[r2SCAN+SOC] K2ZrTaN6 (P4/mmm), P4/mmm order with 33% unlike pairs: density of states within about 0.4 eV of the Fermi level = 0.990 states/eV per atom, energy relative to the Fm-3m order = 23.82 meV/atom
[DFT-r2SCAN] BFe5Pb2 (I4/mcm): density of states within about 0.4 eV of the Fermi level = 0.622 states/eV per atom, spin polarisation near the Fermi level = -50.42 %, largest spin moment on one atom = 2.746 μB
[DFT-PBEsol] LiCu2F4 (Fd-3m), on the lattice of LiAg2F4: density of states within about 0.4 eV of the Fermi level = 0.801 states/eV per atom, spin polarisation near the Fermi level = -84.11 %, largest spin moment on one atom = 0.425 μB
[DFT-r2SCAN] Mo2O4Zn (Fd-3m): density of states within about 0.4 eV of the Fermi level = 0.493 states/eV per atom
[DFT-r2SCAN] Ge2MoTaTi2 (Pmc2_1), on the lattice of Hf2TaMoGe2: density of states within about 0.4 eV of the Fermi level = 0.402 states/eV per atom
[N12] HfSe2Te2Zr (P-3m1): density of states within about 0.4 eV of the Fermi level = 0.258 states/eV per atom
[N12] C5Ge4Si7 (Pm): density of states within about 0.4 eV of the Fermi level = 0.246 states/eV per atom
[DFT-r2SCAN] BaFeCoP2 (C2): density of states within about 0.4 eV of the Fermi level = 0.494 states/eV per atom, energy relative to the I-4m2 order = 5.250 meV/atom
[DFT-r2SCAN] BaGa2Sr (P-1), P-1 order with 67% unlike pairs (remark: doubtful: the cells may differ in a second way, such as a distortion that only some of them made, so their differences needn't come from the stated change): density of states within about 0.4 eV of the Fermi level = 0.640 states/eV per atom, energy relative to the Cmcm order = -1.222 meV/atom
[HISS+SOC] Ca2Cu2BiSb (P-4m2): density of states within about 0.4 eV of the Fermi level = 0.035 states/eV per atom
[DFT-PBEsol] MnSb2Yb (P4/nmm), spins parallel (remark: 4f moments left out): density of states within about 0.4 eV of the Fermi level = 0.678 states/eV per atom, spin polarisation near the Fermi level = -11.16 %, largest spin moment on one atom = 3.245 μB [experiment: MnSb2Yb (orthorhombic Pnma): ordered moment = 3.17 μB (single crystal, for Mn, single-crystal neutron diffraction)]
[DFT-PBEsol] CoIr2Ni13 (P4/mmm): density of states within about 0.4 eV of the Fermi level = 1.665 states/eV per atom, spin polarisation near the Fermi level = -46.23 %, largest spin moment on one atom = 1.776 μB
[DFT-PBEsol] orthorhombic lanthanum titanium trioxide (Pnma), -0.8% uniaxial strain along [001]: density of states within about 0.4 eV of the Fermi level = 0.454 states/eV per atom, energy relative to the unstrained cell = 0.411 meV/atom, uniaxial stress, positive in tension = -1.298 GPa
[MVS] C12H12Br4CuN2 (P-1), +1.6% biaxial strain in the (100) plane (remark: doubtful: a missing or small moment may come from starting with too little spin, or none): density of states within about 0.4 eV of the Fermi level = 0.080 states/eV per atom
[r2SCAN+rVV10] Se8Te2Zr5 (P3m1): density of states within about 0.4 eV of the Fermi level = 0.200 states/eV per atom
[DFT-r2SCAN] Cd5MnPt6 (Immm): density of states within about 0.4 eV of the Fermi level = 0.255 states/eV per atom, spin polarisation near the Fermi level = -2.88 %, shear modulus (Hill average) = 55.78 GPa, Young's modulus (Hill average) = 149.9 GPa, largest spin moment on one atom = 4.283 μB, Poisson's ratio (Hill average) = 0.344
[DFT-r2SCAN] BaRhSi (P2_13), -3% biaxial strain in the (110) plane: density of states within about 0.4 eV of the Fermi level = 0.627 states/eV per atom, mean in-plane stress, positive in tension = -2.315 GPa
[DFT-r2SCAN] Ti8Fe6IrPt (I4/mmm): density of states within about 0.4 eV of the Fermi level = 0.705 states/eV per atom
[DFT-r2SCAN] Cd5S2Se4Sn (C2/m): density of states within about 0.4 eV of the Fermi level = 0.067 states/eV per atom
[DFT-PBEsol] CsNpAgS3 (Cmcm), +3.6% biaxial strain in the (001) plane: density of states within about 0.4 eV of the Fermi level = 1.002 states/eV per atom, spin polarisation near the Fermi level = 100 %, largest spin moment on one atom = 2.993 μB, energy relative to the unstrained cell = 14.69 meV/atom, mean in-plane stress, positive in tension = 2.322 GPa
[TASK] CCr3N5Ti3 (P3m1): density of states within about 0.4 eV of the Fermi level = 0.335 states/eV per atom, spin polarisation near the Fermi level = 37.97 %, largest spin moment on one atom = 3.132 μB
[DFT-r2SCAN] Ti6Fe2Co3Ir (I4mm), -1.5% biaxial strain in the (110) plane (remark: doubtful): density of states within about 0.4 eV of the Fermi level = 0.558 states/eV per atom, spin polarisation near the Fermi level = 53.69 %, largest spin moment on one atom = 1.454 μB, energy relative to the unstrained cell = 6.200 meV/atom, mean in-plane stress, positive in tension = -4.894 GPa
[mTASK] P4Zr3 (I-43d): density of states within about 0.4 eV of the Fermi level = 0.148 states/eV per atom
[DFT-r2SCAN] C2Cr3Ga (P6_3/mmc), -0.5% uniaxial strain along [11-20]: density of states within about 0.4 eV of the Fermi level = 0.635 states/eV per atom, spin polarisation near the Fermi level = 45.81 %, largest spin moment on one atom = 1.920 μB